[PET-OMAD-S (machine-learned potential)] ordered SnS0.2Se0.6Te0.2 [#107]: volume per atom = 27 Å^3/atom
[DFT-r2SCAN] α-BiFeO3: volume per atom = 12 Å^3/atom; vs experiment: volume 12.36 Å³/atom (296 K, diffraction)
[rVV10] ordered TiS1.5Se0.5 [#6]: volume per atom = 20 Å^3/atom
[DFT-r2SCAN] InGaN2 [P-4m2], -1% biaxial strain in the (100) plane: volume per atom = 13 Å^3/atom
[SCAN+rVV10] ordered Hf0.5Zr0.5S2 [#10]: volume per atom = 23 Å^3/atom
[DFT-HSE06] KZnSO4F [#15]: volume per atom = 13 Å^3/atom
[HSE06+D3(BJ)] ordered Al0.25Ga0.75Se2 [#1]: volume per atom = 24 Å^3/atom
[DFT (LDA)] CuIn2 [#225]: volume per atom = 20 Å^3/atom
[optB88-vdW] AgTlSnCl5F [#1]: volume per atom = 27 Å^3/atom
[DFT-HSE06] Ca4PBiBr2 [#10]: volume per atom = 30 Å^3/atom
[DFT (LDA)] Ga2S3 [#44]: volume per atom = 21 Å^3/atom; vs experiment: Ga2S3 (Cc): volume 21.34 Å³/atom (294 K, diffraction)
[PET-OMat-S (machine-learned potential)] ordered KLiSe0.5Te0.5 [#99], uniaxial strain ε = +1.2% along [110]: volume per atom = 28 Å^3/atom
[vdW-DF3-opt1] LaBi2O4Br [P4/mmm], -1.6% uniaxial strain along [100]: volume per atom = 18 Å^3/atom
[DFT-PBEsol] PbGeAs2 [#122]: volume per atom = 25 Å^3/atom
[PET-MAD-S 1.6+D3(BJ) (machine-learned potential)] Bi3ScSe3Te3 [#160]: volume per atom = 31 Å^3/atom
[DFT (LDA)] Li2ZnSnS4 [#121]: volume per atom = 20 Å^3/atom
[PET-OMat-S (machine-learned potential)] ordered Rb0.5Li0.5Br [#166]: volume per atom = 31 Å^3/atom; vs experiment: Rb0.5Li0.5Br (Cmcm): volume 31.56 Å³/atom (diffraction)
[SevenNet-l3i5 (machine-learned potential)] wolframite-type ScNbO4: volume per atom = 12 Å^3/atom
[MACE-MPA-0+D3(BJ) (machine-learned potential)] Al2BP3 [I-4m2]: volume per atom = 17 Å^3/atom
[rVV10] RuHCl6 [#12], at a pressure of 2 GPa: volume per atom = 20 Å^3/atom
[DFT-HSE06] Pt2Cu2AsPS4 [#8], at a pressure of 4 GPa: volume per atom = 16 Å^3/atom
[DFT-HSE06] LaMo2Ge2C [#123]: volume per atom = 17 Å^3/atom
[DFT-PBEsol] CdAlSbSe [#160]: volume per atom = 29 Å^3/atom
[BEEF-vdW] Au4O3 [I41/amd]: volume per atom = 18 Å^3/atom
[DFT-PBEsol] Sr2SnO2SeS [#8], ε_biax = +0.5% in the (100) plane: volume per atom = 20 Å^3/atom
[DFT (LDA)] Hf2AgIn [#123]: volume per atom = 19 Å^3/atom
[DFT (LDA)] Ru2AlSi [#225]: volume per atom = 12 Å^3/atom
[DFT-PBEsol] SrMgZn2Si2 [#12]: volume per atom = 20 Å^3/atom
[DFT-PBEsol] NaBaLaBr6 [#143]: volume per atom = 29 Å^3/atom
[DFT-r2SCAN] BaPdInAl2 [I4mm]: volume per atom = 24 Å^3/atom
[DFT-PBEsol] NbAs [#109], ε_biax = -2% in the (110) plane: volume per atom = 17 Å^3/atom; vs experiment: unstrained NbAs (I41md): volume 17.39 Å³/atom (diffraction)
[SevenNet-l3i5 (machine-learned potential)] CaPbO2S [#99]: volume per atom = 19 Å^3/atom